First-principles data

Q: What does PET-OMAD-S (machine-learned potential) give for the (11-20) trigonal Al3N2As surface (P3m1, No. 156) (slab thickness = 8.2 Å)?
A: The surface energy per unit area is 0.54 J m⁻².

Q: What does PBEsol give for MgZnCd4O6 (C2)?
A: The crystal density is 6.000 g/cm3, the average nearest-neighbor distance ⟨dNN⟩ is 2.046 angstrom, the a-axis length is 10.96 angstrom, the cell length b is 4.938 angstrom, the lattice parameter c is 6.842 angstrom and the lattice parameter β (conventional cell) is 108.2 deg.

Q: What does HSE06 give for the (110) chalcopyrite copper indium sulfide surface (slab thickness = 3.9 Å)?
A: The computed minimum direct band gap is 2.461 eV.
Experiment gives bulk CuInS2 (I-42d) a band gap of 1.53 eV (bulk).

Q: What does HSEsol give for orthorhombic ordered AlP0.25As0.75 (Amm2, No. 38)?
A: The computed VBM–CBM gap is 1.89 eV.

Q: What does MACE-MPA-0+D3(BJ) (machine-learned potential) give for Cs3RbAs4O8 (Pm)?
A: The G_Hill is 8.34 GPa, the Young's modulus (Voigt–Reuss–Hill average) is 21.77 GPa, the Γ-point frequency of the computational cell's topmost phonon branch is 796.1 cm-1, the mixing energy relative to RbAsO2 and CsAsO2 in the Pbcm structure is 5.626 meV atom⁻¹, the Voigt-Reuss-Hill Poisson ratio ν_VRH is 0.305 and the polycrystalline longitudinal sound velocity is 2.631 km s⁻¹.

Q: What does PBEsol give for MoAlSi (P3212)?
A: The mean density of states in a window of roughly ±0.4 eV centred on EF is 0.447 states/eV per atom.

Q: What does HSE06 give for the (0001) surface of Rh2O3 (R-3c) (7.0 Å film)?
A: The electron affinity (EA) is 4.23 eV.

Task: estimate the MEAM (force field) result for the (11-20) trigonal CSi3 surface (P3m1, No. 156) (slab thickness = 6.7 Å).
Answer: surface energy per unit area 1.88 J m⁻²

Task: estimate the PBE+D3(BJ) result for the Se_S defect (site 1 of 6) in monoclinic PdTiMoS6 (Cm, No. 8) (1 in every 30 substituted).
Answer: substitution energy E_sub 0.30 eV

Q: What does PBE give for S substituting for As (site 6 of 7) in In4Al4As7Sb (Pm) (1 in 14)?
A: The substitution energy E_sub is 0.00 eV.

Q: What does optB88-vdW give for the (010) orthorhombic ordered W0.5Mo0.5 surface (Cmmm, No. 65) (slab thickness = 9.0 Å)?
A: The E_vac − EF is 4.54 eV.

Q: What does PET-OMat-S (machine-learned potential) give for rhombohedral NaYbS2 (R-3m, No. 166)?
A: The volume per atom is 22.2 Å^3/atom.
In the lab, it shows a volume of 22.07 Å³/atom (diffraction).

Task: estimate the PBEsol result for the (111) cubic IrAl3 surface (Pm-3m, No. 221) (slab thickness = 6.7 Å).
Answer: average nearest-neighbor distance ⟨dNN⟩ 2.665 angstrom, height difference between the highest and lowest nuclei in the film 4.609 angstrom and shortest interatomic contact 2.635 angstrom

Task: estimate the PET-OMAD-S (machine-learned potential) result for the (11-20) rhombohedral aluminum carbide surface (slab thickness = 6.7 Å).
Answer: surface energy per unit area 1.94 J m⁻²

Q: What does LDA give for the (100) surface of In3Ga2PAs4 (Imm2) (6.3 Å film)?
A: The computed VBM–CBM gap is 0.33 eV.

Task: estimate the PBE result for GaBP2 (R3m) (under +1.6% of biaxial strain in the (0001) plane ({111} on the underlying cubic axes)).
Answer: computed widest band gap in the vicinity of the Fermi level 0.676 eV and computed energy of the lowest unoccupied state relative to the highest occupied state 0.676 eV